Q: What does HSE12s give for BaSr2Ca3 (space group P4/mmm)?
A: The cell volume per atom is 52.7 Å3/atom.

Q: What does GGA-PBEsol give for Mg<sub>2</sub>SnGeAs<sub>2</sub>P<sub>2</sub> (space group C2)?
A: The cell volume per atom is 24.6 Å3/atom.

Task: estimate the GGA-PBEsol result for Hf<sub>4</sub>RhZn (space group P4/mmm).
Answer: cell volume per atom 18.6 Å3/atom

Task: estimate the r2SCAN+D3(BJ) result for Ca4AsSe2Cl (space group I4/mmm).
Answer: cell volume per atom 25.5 Å3/atom

Task: estimate the SevenNet-l3i5 (machine-learned potential) result for Ti<sub>3</sub>C<sub>2</sub>Ge (space group P6<sub>3</sub>/mmc) (-1.6% biaxial strain in the (0001) plane).
Answer: cell volume per atom 12.1 Å3/atom

Task: estimate the r²SCAN result for CrRh<sub>4</sub>CuGa<sub>2</sub> (space group P4/mmm) (at 7.5 GPa).
Answer: cell volume per atom 12.8 Å3/atom

Q: What does HSE give for Pb<sub>6</sub>S<sub>5</sub>Se (space group P-3m1)?
A: The cell volume per atom is 27.0 Å3/atom.

Q: What does MACE-MPA-0 (machine-learned potential) give for RuAuZn<sub>2</sub> (space group P4/mmm)?
A: The cell volume per atom is 14.7 Å3/atom.

Task: estimate the MACE-MPA-0 (machine-learned potential) result for Ca<sub>3</sub>GaO (space group Pm-3m).
Answer: cell volume per atom 22.2 Å3/atom

Task: estimate the LDA result for Ru4CoAl5 (space group P4/mmm).
Answer: cell volume per atom 12.6 Å3/atom

Task: estimate the r2SCAN+rVV10 result for Sn<sub>2</sub>Sc<sub>2</sub>S<sub>5</sub> (space group P-3m1).
Answer: cell volume per atom 22.7 Å3/atom

Task: estimate the MS2 result for lithium thiophosphate (Li<sub>3</sub>PS<sub>4</sub>) (space group P-43m).
Answer: cell volume per atom 19.5 Å3/atom

Q: What does HSE give for YRu<sub>2</sub>GeP (space group I4mm)?
A: The cell volume per atom is 16.4 Å3/atom.

Task: estimate the MS1 result for Ca<sub>2</sub>SnF<sub>8</sub> (space group C2/m).
Answer: cell volume per atom 14.3 Å3/atom

Task: estimate the GFN1-xTB (tight binding) result for ordered GaP<sub>0.25</sub>As<sub>0.75</sub> (space group Pmm2).
Answer: cell volume per atom 23.6 Å3/atom

Task: estimate the GGA-PBEsol result for WTi<sub>3</sub> (space group Cmmm).
Answer: cell volume per atom 16.2 Å3/atom

Task: estimate the SOGGA result for Y<sub>4</sub>PAsBiSb (space group P2/m).
Answer: cell volume per atom 25.7 Å3/atom

Q: What does PET-MAD-S 1.6 (machine-learned potential) give for NaTl<sub>2</sub>InBr<sub>4</sub> (space group P2/m)?
A: The cell volume per atom is 34.3 Å3/atom.

Task: estimate the PET-OMat-S (machine-learned potential) result for Nb5Cu (space group P4/mmm).
Answer: cell volume per atom 17.3 Å3/atom

Q: What does MACE-MPA-0 (machine-learned potential) give for Sc<sub>2</sub>CoAg (space group P4/mmm) (at 1.5 GPa)?
A: The cell volume per atom is 17.4 Å3/atom.

Task: estimate the HSE03 result for Zr<sub>2</sub>AuAg (space group Cmmm).
Answer: cell volume per atom 19.6 Å3/atom

Task: estimate the r²SCAN result for Y6Pd2LiAg3 (space group I4mm).
Answer: cell volume per atom 23.1 Å3/atom

Task: estimate the GGA-PBEsol result for InGaP2 (space group P3m1) (at 1.5 GPa).
Answer: cell volume per atom 22.2 Å3/atom

Q: What does PET-OMAD-S (machine-learned potential) give for GaB3As3Sb (space group P3m1)?
A: The cell volume per atom is 16.7 Å3/atom.

Q: What does LDA give for Ta2MoN3 (space group R32)?
A: The cell volume per atom is 10.2 Å3/atom.

Task: estimate the GGA-PBEsol result for YAl<sub>3</sub>N<sub>4</sub> (space group R3m).
Answer: cell volume per atom 12.1 Å3/atom

Q: What does HSE12 give for B19 TiPd (space group Pmma) (+2.4% biaxial strain in the (100) plane)?
A: The cell volume per atom is 15.7 Å3/atom.
As measured, unstrained TiPd (Pm-3m) has a volume of 16.08 Å³/atom (diffraction).

Q: What does r²SCAN give for Nb<sub>11</sub>Fe (space group Immm)?
A: The cell volume per atom is 17.3 Å3/atom.

Task: estimate the r2SCAN+SOC result for diyttrium carbide (Y<sub>2</sub>C) (space group P-3m1).
Answer: cell volume per atom 23.3 Å3/atom
Measurements on Y2C (R-3m) find a volume of 22.71 Å³/atom (diffraction).

Task: estimate the r²SCAN result for antimony oxybromide (SbOBr) (space group P4/nmm).
Answer: cell volume per atom 20.8 Å3/atom

Q: What does rVV10+U give for ordered Cd<sub>0.5</sub>Zn<sub>0.5</sub>S (space group P-4m2) (at 1.5 GPa)?
A: The cell volume per atom is 22.3 Å3/atom.

Q: What does HSE give for NiAu<sub>4</sub>Li (space group P4/mmm)?
A: The cell volume per atom is 15.6 Å3/atom.